DFT results

| compound | space group | system | method | result | experiment |
|---|---|---|---|---|---|
| monoclinic GaInP₂ | Cm, monoclinic | uniaxial strain ∥ [100]: +0.75% | PBEsol | calculated minimum direct energy gap 0.692 eV | unstrained GaInP2 (alloy, F-43m): band gap 1.9 eV (295 K) |
| tetragonal Ba₄KSb₃O | I4/mcm, tetragonal | uniaxial strain ∥ [001]: +2% | MACE-MPA-0 (machine-learned potential) | ΔE vs. the undeformed cell 1.801 meV/atom; uniaxial stress (tension positive) 0.795 GPa | - |
| Fe | Fm-3m | - | PBEsol | ρ 9.384 g cm⁻³; ⟨d_NN⟩ 2.409 Å; length of lattice vector a 3.406 Å; mean Fe-site bond distance (CN = 12) 2.409 Å | a = 3.591 Å (γ, fcc, 295 K); Fe (bcc, Im-3m): density 7.8 g/cm³ |
| orthorhombic AlSc₆N₇ | Immm, orthorhombic | - | PBE | ρ 4.203 g cm⁻³; ⟨d_NN⟩ 2.207 Å; length of lattice vector a 3.150 Å; unit-cell edge length b 4.494 Å; c 22.04 Å; mean Al-site bond distance (CN = 6) 2.174 Å | - |